DFT results

## ScMoC2 (space group P6_3/mmc), non-spin-polarized
DFT-r2SCAN results
volume: 11.6 Å³ per atom

## PdPtSe2 (space group P4_2/m)
DFT-r2SCAN results
volume: 19.9 Å³ per atom

## MnFeGe (space group P-3m1)
DFT-PBE results
volume: 12.3 Å³ per atom

## Li2SiP2 (space group I-42d)
DFT-HSE06 results
volume: 17.4 Å³ per atom

## PbPtO2 (space group Imma)
DFT-HSE06 results
volume: 15.4 Å³ per atom

## Ac2O2S (space group I4/mmm)
DFT-r2SCAN results
volume: 21.8 Å³ per atom

## T-gadolinium orthotantalate
DFT-r2SCAN results
volume: 12.8 Å³ per atom
measured: GdTaO4 (P2/c): volume = 12.61 Å³/atom (diffraction)

## Ba2MgS2F2 (space group I-4m2)
DFT-r2SCAN results
volume: 22.7 Å³ per atom

## Sr2Rh5B4 (space group Fmmm)
DFT-r2SCAN results
volume: 14.3 Å³ per atom
measured: volume = 14.64 Å³/atom (diffraction)

## UMo2B6 (space group Immm)
DFT-r2SCAN results
volume: 10.3 Å³ per atom

## RbVCl3 (space group P63/mmc)
HSE06+D3 results
volume: 24.5 Å³ per atom
measured: volume = 25.77 Å³/atom (diffraction)

## MnScF6 (space group C2/c)
r2SCAN+U results
volume: 13.7 Å³ per atom

## K4Pt3Ge5 (space group R3), non-spin-polarized
DFT-r2SCAN results
volume: 25.9 Å³ per atom

## CuAl (space group R3)
DFT-r2SCAN results
volume: 13.3 Å³ per atom
measured: CuAl (C2/m): volume = 14.03 Å³/atom (diffraction)

## CaSe·2H2O (space group P4mm)
r2SCAN+rVV10 results
volume: 11.0 Å³ per atom

## NaPO3 (sodium metaphosphate) (space group P2_12_12_1)
DFT-HSE06 results
volume: 13.7 Å³ per atom
measured: NaPO3 (P21/c): volume = 13.00 Å³/atom (diffraction)

## K2NaS3 (space group Amm2)
r2SCAN+rVV10 results
volume: 27.2 Å³ per atom

## ThPt2Si (space group Cmcm)
DFT-r2SCAN results
volume: 19.5 Å³ per atom

## Ra2HfWO6 (space group I4/mmm)
r2SCAN+U results
volume: 14.6 Å³ per atom

## CoVO3 (space group Cc)
r2SCAN+U results
volume: 9.9 Å³ per atom

## PdPtAg2Cd4 (space group P4mm)
r2SCAN+rVV10 results
volume: 17.5 Å³ per atom

## PdCl2 (space group P-3m1)
r2SCAN+rVV10 results
volume: 21.7 Å³ per atom
measured: PdCl2 (Pnnm): volume = 23.33 Å³/atom (diffraction)

## GeTe (germanium(II) telluride) (space group P6_3/mmc)
r2SCAN+D4 results
volume: 26.5 Å³ per atom
measured: GeTe (Fm-3m): volume = 27.27 Å³/atom (diffraction)

## LaZn3N3 (space group P6_3/mmc)
DFT-HSE06 results
volume: 13.4 Å³ per atom